First-principles data

InScF6 (No. 148), start: r²SCAN
functional: G₀W₀@r2SCAN
lowest direct r2SCAN+G0W0 bandgap: 10.52 eV
minimum direct gap minus fundamental gap from G0W0 on top of r2SCAN: 0.00 eV

Bi2O6S (No. 15)
functional: HSE06
computed electronic band gap: 4.04 eV

K2Na5 (R-3m)
functional: r2SCAN
E_form: 0.01 eV atom⁻¹

PbMg2 (No. 62)
functional: r2SCAN
average volume per atom: 24.6 Å³ per atom
measured: PbMg2 (Fm-3m): volume = 26.62 Å³/atom (diffraction)

hexagonal antiperovskite Ba3SbN
functional: QSGW
QSGW direct band gap: 1.98 eV

NiSbSe (P213), (100) surface, no spin
functional: r2SCAN
specific surface energy: 0.51 J/m^2

InZn2AgS4(102) slab (No. 121)
functional: r2SCAN
ionization potential (IP): 5.92 eV

TaBa3NaO6(11-20) slab (No. 167)
functional: r2SCAN
specific surface energy: 0.83 J/m^2

Aurivillius-phase Nb2Bi2SrO9 (No. 36)
functional: HSE06
computed minimum direct band gap: 3.64 eV
measured: band gap = 3.43 eV (powder, UV-visible absorption edge)

PdLi2Sb (No. 216)
functional: r2SCAN+rVV10
E_form: -0.68 eV atom⁻¹

MgSiO3 (Pbca), N on O's site
functional: r2SCAN, against HSE06's band edges
depth of the donor charge transition level from the CBM: 6.00 eV
depth of the deepest nitrogen defect level: 2.83 eV
acceptor ionisation energy (E_A − E_V): 2.83 eV

Y2Ba3O6 (No. 139), substitutional Co impurity at the Y site
functional: the study of a defect (r2SCAN, against HSE06's band edges)
formation energy of the defect with the Fermi level at mid-gap, under growth conditions that favour it: 0.57 eV

A15 Mo3Os (Pm-3n), (100) surface
functional: r2SCAN+rVV10
specific surface energy: 3.47 J/m^2

ZnRhLa2 (No. 11)
functional: r2SCAN
calculated density: 7.16 g/cc
E_compound − E_competing phases: 20 meV per atom
E_coh: 4.26 eV atom⁻¹
Fermi-level density of states: 0.69 per eV per atom

AlIn3Sb4(100) slab (No. 215)
functional: the study of adsorption in HSE06 (starting from r2SCAN+rVV10's structures)
DFT-HSE06 adsorption energy of atomic oxygen: 0.33 eV

AlTi2V2N3 (P63/mmc), (10-10) surface
functional: RPBE
RPBE adsorption energy of O: -1.616 eV